Computed values

r²SCAN+D3(BJ)-ATM run on YAg2GaS4 (I-4) finished: electron band mass = 0.31 m0
evGW0@r²SCAN run on KLa2NbO6 (C2/m), +3% biaxial strain in the (010) plane finished: theoretical E_g = 5.84 eV
r²SCAN+D3(BJ) run on La2AsTe (P4/mmm), on the lattice of La2AsSe finished: DOS near E_F (about ±0.2 eV) = 0.354 states/eV per atom, average Fermi velocity = 7.363 10⁵ m/s
AM05 run on hexagonal-diamond germanium (P63/mmc) finished: volume per atom = 23.2 Å³ per atom [measured: Ge (Fd-3m): volume 22.63 Å³/atom (diffraction)]
PET-OMAD-S (machine-learned potential) run on Ca3MgC4N8 (R-3m) finished: bulk modulus K = 76 GPa
MACE-MPA-0 (machine-learned potential) run on Ca2BiNbO6 (R-3) finished: formation enthalpy = -2.59 eV atom⁻¹
PET-OMAD-S (machine-learned potential) run on chalcopyrite ZnGeSb2, -3% biaxial strain in the (001) plane finished: volume per atom = 27.3 Å³ per atom
r²SCAN+rVV10 run on ZnCrF6 (R-3) finished: formation enthalpy = -2.72 eV atom⁻¹
r²SCAN+SOC run on Zr2Ir3In2 (R-3m) finished: formation enthalpy = -0.72 eV atom⁻¹
DFT-PBEsol run on Zr3Ru (Immm) finished: DOS near E_F (about ±0.2 eV) = 0.976 states/eV per atom, average Fermi velocity = 3.537 10⁵ m/s
DFT-r2SCAN run on Co2InGe2 (P-3m1) finished: volumetric mass density = 8.336 g cm⁻³, mean distance to the closest neighbouring atom = 2.369 Å, a-axis lattice constant = 4.328 Å, unit cell dimension c = 4.641 Å, mean distance between the indium site and the 6 closest atoms = 2.593 Å
DFT-r2SCAN run on NaLiCdO2 (C2/m) finished: lowest zone-center optical phonon frequency (negative if imaginary) = 49.73 1/cm
DFT-r2SCAN run on HfCoP (P-6m2) finished: DOS near E_F (about ±0.2 eV) = 0.574 states/eV per atom, average Fermi velocity = 3.713 10⁵ m/s, G_VRH = 82.31 GPa, VRH-averaged elastic modulus E = 217.3 GPa, second-order elastic constant C11 = 353.6 GPa, second-order elastic constant C12 = 206.3 GPa
DFT-HSE06 run on ZrMn2O6 (P-31m), at 7.5 GPa (remark: not the ground state) finished: a-axis lattice constant = 4.797 Å, unit cell dimension c = 4.495 Å, volumetric mass density = 5.506 g cm⁻³, mean distance to the closest neighbouring atom = 1.886 Å, shortest bond length from Mn to its first coordination sphere = 1.861 Å, longest Mn bond length in the first coordination shell = 1.861 Å
r²SCAN+rVV10+SOC run on ordered WSe1.25Te0.75 (P3m1) finished: electron band mass = 0.54 m0
PET-OMAD-S (machine-learned potential) run on VAgZn2 (P4/mmm) finished: bulk modulus K = 127 GPa
PET-OMAD-S (machine-learned potential) run on NiSc (Pm-3m) finished: volume per atom = 15.2 Å³ per atom [measured: volume 15.94 Å³/atom (diffraction)]
optB88-vdW run on ScAgZn2 (Fm-3m) finished: volume per atom = 16.5 Å³ per atom
DFT-r2SCAN run on cubic CsO4Cl (F-43m) (remark: without LO-TO splitting) finished: highest Γ-point phonon frequency = 1060 1/cm
DFT-HSE06 run on RuCu4Al5 (P4/mmm) finished: theoretical E_g = 0.00 eV
PET-OMAD-S (machine-learned potential) run on La3Zn3Si2Ge (R32) finished: shear sound speed (polycrystalline) = 2.749 km s⁻¹, elastic-constant Debye temperature T_D = 324.6 K
DFT-r2SCAN run on Ca2Ga3Ge (Cm) finished: mean distance between the germanium site and the 10 closest atoms = 3.015 Å
DFT-r2SCAN run on cubic magnesium hexafluorozirconate (remark: without LO-TO splitting) finished: highest Γ-point phonon frequency = 657 1/cm
SevenNet-0 (machine-learned potential) run on RhPt5 (C2/m), +2.4% uniaxial strain along [100] (remark: without LO-TO splitting) finished: highest Γ-point phonon frequency = 168 1/cm